First-principles data

According to PBE+D3(BJ), As2P5I3 (space group Cm) has a volume of 26.0 Å³ per atom.

According to SevenNet-l3i5 (machine-learned potential), PbCaZrSnO6 (space group F-43m) has an energy of formation of -2.24 eV per atom.

According to rev-vdW-DF2, Ge2As2Te5 (space group P-3m1) (-1.6% biaxial strain in the (0001) plane) (remark: doubtful: the gap is so narrow that the bands may be inverted) has a hole mass (harmonic mean over directions) of 0.121 m_e.

According to GGA-PBE, rutile ZnF2 (space group P42/mnm) has a lattice constant a of 4.794 Å, a lattice constant c of 3.179 Å, a density of 4.699 g/cm³, a mean distance to the nearest neighbour of 2.062 Å, a shortest distance from F to its first shell of neighbours of 2.062 Å and a longest distance from F to its first shell of neighbours of 2.071 Å. Experiment gives it a = 4.703, c = 3.134 Å (296 K) and a density of 4.9 g/cm³ (tetragonal).

At the GGA-PBEsol level, Y2ScGaN4 (space group No. 10) shows a mean electron mass of 0.20 electron masses.

According to GGA-PBEsol, Ir4GeSi3 (space group R3) has a density of 14.21 g/cm³, a mean distance to the nearest neighbour of 2.479 Å, a lattice constant a of 6.717 Å, a lattice constant c of 8.306 Å and a mean distance from the Ir site to its 13 nearest neighbours of 2.743 Å.

At the PBE+D3(BJ) level, Ca2SrSnF8 (space group No. 99) shows a volume of 15.5 Å³ per atom.

At the GGA-PBEsol level, Pb2SnTiO6 (space group Fm-3m) (at 6 GPa) shows a hole mass (harmonic mean over directions) of 0.503 m_e.

According to GGA-PBEsol, a 2D slab of diphosphorus trioxide has an energy of formation of -1.63 eV per atom.

At the GGA-PBEsol level, SrMgO2 (space group No. 62) shows a hole mass (harmonic mean over directions) of 0.989 m_e.

At the LDA level, BiSbTe2 (space group No. 156) (under uniaxial strain of +1.2% in the [1-100] direction) shows a volume of 32.9 Å³ per atom.

At the GGA-PBEsol level, zinc silicon nitride (space group No. 160) shows a hole mass (harmonic mean over directions) of 0.565 m_e.

According to GGA-PBE, Ru5Rh (space group C2/m) has a theoretical band gap of 0.00 eV.

At the PET-OMAD-S+D3(BJ) (machine-learned potential) level, BST 50/50 (space group No. 38) ((001) plane strained biaxially by +2%) shows an energy relative to the unstrained cell of 10.69 meV/atom and a mean in-plane stress, positive in tension of 6.873 GPa.

At the PET-OMAD-S (machine-learned potential) level, Ge6SSe3Te2 (space group Pm) shows a bulk modulus of 42 GPa.

At the GGA-PBE level, Ruddlesden-Popper distrontium titanate (external pressure of 4 GPa) shows a lattice constant a of 3.882 Å, a lattice constant c of 12.53 Å, a density of 5.049 g/cm³, a mean distance to the nearest neighbour of 2.100 Å and a mean distance from the Ti site to its 6 nearest neighbours of 1.959 Å. When Sr2TiO4 (I4/mmm) at ambient pressure is measured, the density is 4.7 g/cm³. When Sr2TiO4 (tetragonal Ruddlesden-Popper n=1, I4/mmm) at ambient pressure is measured, a = 3.89, c = 12.609 Å (ceramic, powder XRD).

According to PET-OMat-S (machine-learned potential), Li2AlGa2As (space group No. 156) (+3% (10-10) biaxial strain, out-of-plane dimension fixed) has an energy relative to the unstrained cell of 10.32 meV/atom and a mean in-plane stress, positive in tension of 2.851 GPa.

At the r2SCAN+rVV10 level, Re2WMoTe8 (space group No. 6) shows a density of states within about 0.4 eV of the Fermi level of 0.360 states/eV per atom.

At the GLLB-SC level, LiAgP2S6 (space group No. 5) (remark: doubtful) shows a hole mass (harmonic mean over directions) of 1.057 m_e.

According to optB88-vdW, Pb2TiHfO6 (space group No. 25) ((001) plane strained biaxially by -3%) (remark: doubtful) has a hole mass (harmonic mean over directions) of 0.503 m_e.

At the GGA-PBE level, GeSiN2O (space group No. 9) (external pressure of 2 GPa) shows a theoretical band gap of 3.67 eV.

At the LDA level, Mn2SeSO8 (space group Amm2) shows a hole mass (harmonic mean over directions) of 1.106 m_e and a largest spin moment on one atom of 4.769 μB.

At the GGA-PBEsol level, VMnAs (space group No. 129) ((100) plane strained biaxially by +0.75%) (remark: doubtful: the cells may differ in a second way, such as a distortion that only some of them made, so their differences needn't come from the stated change) shows a volume of 13.5 Å³ per atom. In experiments on unstrained VMnAs (P4/nmm), the volume is 14.97 Å³/atom (diffraction).

At the GGA-PBE level, Mg4SeTe3 (space group No. 156) ((0001) plane strained biaxially by +0.75%) shows a theoretical smallest direct gap of 1.975 eV.

According to Tersoff (force field), SiGe (space group No. 160) ((0001) plane strained biaxially by +0.5%) (remark: without LO-TO splitting) has a top optical phonon of 487 cm⁻¹. In the lab, Si0.5Ge0.5 (diamond-type random alloy, Fd-3m) shows a highest zone-centre phonon of 490 cm⁻¹ (film, 300 K, Raman scattering).

According to LDA, ZnTe (space group F-43m) (-1% biaxial strain in the (110) plane) has an energy relative to the unstrained cell of 1.882 meV/atom and a mean in-plane stress, positive in tension of -1.086 GPa.

At the GFN1-xTB (tight binding) level, Sn7Si (space group No. 156) ((0001) plane strained biaxially by +0.75%) shows a volume of 32.9 Å³ per atom.

At the r²SCAN level, Be4TeSe3 (space group No. 215) shows a hole mass (harmonic mean over directions) of 0.341 m_e.

According to PBE0, thortveitite-type dicalcium diarsenate has a theoretical band gap of 6.13 eV.

At the GGA-PBE level, Ga3AlN4 (space group No. 6) ((001) plane strained biaxially by -2%) shows a longest distance from Al to its first shell of neighbours of 1.900 Å and a strain normal to the (001) plane of 1.242 %.

At the HSE level, brannerite-type zinc metavanadate (external pressure of 6 GPa) shows a theoretical smallest direct gap of 3.519 eV. Experiment gives ZnV2O6 (C2/m) at ambient pressure a smallest direct gap of 2.6 eV (powder, diffuse reflectance).

According to GGA-PBE, Mg4S2SeTe (space group No. 156) has a volume of 26.6 Å³ per atom.